Calculated properties

body-centered cubic K | HSEsol | second-order elastic constant C33 4.2 GPa | second-order elastic constant C44 2.8 GPa | second-order elastic constant C66 2.8 GPa [experiment: C44 = 1.88 GPa (single crystal)]
half-Heusler CoTiSb | RPBE | cell volume per atom 17.4 Å3/atom
PrScO3 (space group Pnma) | optB86b-vdW | a-axis lattice constant 5.808 Å | lattice constant b 8.039 Å | cell parameter along the c axis 5.608 Å [experiment: a = 5.78, b = 8.025, c = 5.608 Å (diffraction, on the paper's own axes)]
rock-salt CoO | RPBE | formation energy per atom -0.48 eV atom⁻¹ [experiment: formation enthalpy = -239.3 kJ/mol (cubic, 298 K)]
CrOCl (space group Pmmn) | PBE0 | spin contribution to the Cr magnetic moment 2.47 μ_B
antifluorite Be2B (space group Fm-3m), on the r2SCAN structure | RPA | incompressibility 146 GPa [experiment: bulk modulus = 126 GPa (ceramic, ultrasonic velocity)]
ThOSe (space group P4/nmm) | r2SCAN+rVV10 | formation energy per atom -3.27 eV atom⁻¹
orthorhombic PbCsBr3 (space group Pnma) | vdW-DF2 (remark: it relaxed far from the starting structure) | incompressibility 17 GPa [experiment: bulk modulus = 15.5 GPa]